Computed values

thortveitite-type manganese(II) pyrovanadate, neutral missing oxygen atom (2-fold site), 33-atom cell by SCAN → net spin magnetic moment per cell 32 μ_B, largest atomic spin magnetic moment 4.373 μ_B
1T-titanium disulphide in #164, under +1% of biaxial strain in the (0001) plane by PBE0 → calculated widest gap in the density of states around EF 1.227 eV, calculated energy separation between the highest filled and lowest empty states 1.227 eV; vs observed: unstrained TiS2 (CdI2 type, P-3m1): band gap 0.3 eV (single crystal)
(112̄0)-oriented CuPt-ordered GaP₀.₅As₀.₅ surface, 5.9 Å film by PBEsol+D3(BJ) (remark: doubtful: it includes the strain energy of another functional's geometry) → E_surf 1.12 J/m²
Fe₂PAsSe₆ in #8, 2D sheet, 2 layers by rev-vdW-DF2 (remark: doubtful) → cleavage energy 0.37 J/m²
Ti₂CO in #166 by GGA-PBE → N(E) within ~0.2 eV of EF 0.415 states/eV per atom, avg. Fermi velocity vF 4.893 10⁵ m/s
anatase (titanium(IV) oxide), (110) slab, 6.7 Å film by LDA+U → electron affinity 4.10 eV; vs observed: TiO2 (anatase, I41/amd): electron affinity 4.1 eV (conduction band minimum relative to vacuum)
MoSTe in #8, scandium substituting for molybdenum (site 1 of 3), 1 in 9 by PBE+D3(BJ) → lattice parameter a 13.48 Å, unit-cell edge length b 3.306 Å, cell length c 9.958 Å, average distance from the dopant site to its 6 nearest neighbors 2.756 Å, volume change per atom 1.206 %
ordered SnS₁.₂₅Se₀.₇₅ in #6 by HSE06@PBE → calculated band gap Eg 1.48 eV; vs observed: SnS1.25Se0.75 (alloy, P-3m1): optical gap 1.71 eV (300 K, piezoreflectance)
(101̄0)-oriented CuCo surface in #194, 6.5 Å film by GGA-PBE → mean nearest-neighbour distance 2.443 Å, geometric slab thickness excluding atomic radii 5.455 Å, smallest interatomic separation 2.392 Å
(112̄0)-oriented ordered Ga₀.₄Al₀.₆As surface in #160, 6.1 Å film by GGA-PBE → mean nearest-neighbour distance 2.470 Å, geometric slab thickness excluding atomic radii 4.558 Å, smallest interatomic separation 2.447 Å
diantimony tritelluride in #166, 2D sheet, 2 layers by PBE+D3(BJ) → electron band mass 0.09 m0
In4GaBi5 in I-4m2, (100) surface, 4.8 Å film by r²SCAN → electron affinity 3.88 eV
Ni₂Pd in #139 by GGA-PBE (remark: without LO-TO splitting) → top zone-centre optical mode 241 cm⁻¹
TiIrO4 in Cmmm, (100) surface, 12.8 Å film by GGA-PBE (remark: doubtful: it includes the strain energy of another functional's geometry) → E_surf 1.25 J/m²
ordered Sn₀.₁₂₅Si₀.₈₇₅ in #121, cobalt substituting for silicon (site 1 of 3), 1 in 28 by GGA-PBEsol (remark: doubtful: the moment doesn't fit the electron count, so bands are partly filled on this k-mesh) → calculated energy separation between the highest filled and lowest empty states 0.000 eV
(001)-oriented B1 rubidium fluoride surface, 11.5 Å film by AM05 (remark: doubtful) → calculated min. direct gap 5.554 eV; vs observed: bulk RbF (Fm-3m): band gap 10.4 eV
LaLuO3 in P3m1, (11-20) surface, 5.6 Å film by PBE0@PBE → calculated band gap Eg 4.87 eV; vs observed: bulk LaLuO3 (perovskite, Pnma): optical gap 5.6 eV
Nb₂CS₂ in #166, 2D sheet, 3 layers by optB88-vdW → N(E) within ~0.2 eV of EF 0.327 states/eV per atom
CdPd₆Li in #123 by PET-OMat-S (machine-learned potential) → V/N 15.5 Å3/atom
NbHfCN in #160, tantalum substituting for niobium, 1 in 7 by GGA-PBE → N(E) within ~0.4 eV of EF 0.302 states/eV per atom
Ni₃Pd₂ in #71 by PET-OMat-S (machine-learned potential) → ΔHf 0.03 eV per atom
(112̄0)-oriented AlAg surface in #166, 4.4 Å film by GGA-PBE → mean nearest-neighbour distance 2.802 Å, geometric slab thickness excluding atomic radii 2.981 Å, smallest interatomic separation 2.794 Å
Ga₄AsBi₃ in #38, selenium substituting for arsenic, 1 in 4 by revPBE → N(E) within ~0.4 eV of EF 0.154 states/eV per atom
YLuO3 in R32, neutral O vacancy (site 1 of 2), 30-atom cell by HSE06 → calculated widest gap in the density of states around EF 3.427 eV, calculated energy separation between the highest filled and lowest empty states 2.081 eV